{"compound": "Fe6ZnSi", "space_group": "P4/mmm", "method": "DFT-PBEsol", "magnetization M [μB/atom]": 1.43}
{"compound": "Sr2CuI6", "space_group": "C2/m", "method": "DFT-PBEsol", "magnetization M [μB/atom]": 0.10}
{"compound": "CoCu5", "space_group": "P4/mmm", "method": "PBEsol+SOC", "magnetization M [μB/atom]": 0.28}
{"compound": "CrGaNbVO8", "space_group": "Cm", "method": "B3PW91", "magnetization M [μB/atom]": 0.25}
{"compound": "Ca2NiN2", "space_group": "I4/mmm", "method": "PBEsol+SOC", "magnetization M [μB/atom]": 0.00}
{"compound": "VSe2", "space_group": "R-3m", "method": "r²SCAN+D3(BJ)", "magnetization M [μB/atom]": 0.35}
{"compound": "L12 TiCo3", "system": "(110)-plane biaxial strain: +1.2%", "method": "WC", "magnetization M [μB/atom]": 0.67}
{"compound": "Mg2Mn3O8", "space_group": "P6_3mc", "method": "DFT (r2SCAN)", "magnetization M [μB/atom]": 0.69}
{"compound": "Heusler TiCo2Al", "space_group": "Fm-3m", "method": "rVV10", "magnetization M [μB/atom]": 0.25, "lab value": "saturation moment per atom = 0.185 μB"}
{"compound": "Cu2Sb-type MnAlGe", "space_group": "P4/nmm", "system": "+2% uniaxial strain along [001]", "method": "WC", "magnetization M [μB/atom]": 0.71, "lab value": "unstrained MnAlGe (Cu2Sb type, P4/nmm): saturation moment per atom = 0.567 μB (spontaneous moment)"}
{"compound": "MnB2", "space_group": "Cmmm", "method": "hybrid DFT (HSE06)", "remark": "not the ground state; doubtful: it relaxed to a cell whose proportions differ from the given one's by over 8%", "magnetization M [μB/atom]": 1.33, "lab value": "MnB2 (P6/mmm): saturation moment per atom = 0.19 μB (per Mn atom, corrected for Mn3B4 impurity)"}
{"compound": "WFe2", "space_group": "Fd-3m", "method": "MGGAC", "magnetization M [μB/atom]": 1.80}
{"compound": "Mn2P", "space_group": "P4/nmm", "system": "lattice fixed to that of Mn2As", "method": "DFT (r2SCAN)", "magnetization M [μB/atom]": 2.53}
{"compound": "PdNi2", "space_group": "Fmmm", "method": "DFT-PBEsol", "magnetization M [μB/atom]": 0.53}
{"compound": "MnPt3Ga2", "space_group": "P-3m1", "method": "OFR2", "remark": "not the ground state", "magnetization M [μB/atom]": 0.67}
{"compound": "Sr3V2O6", "space_group": "I4/mmm", "method": "BEEF-vdW", "magnetization M [μB/atom]": 0.33}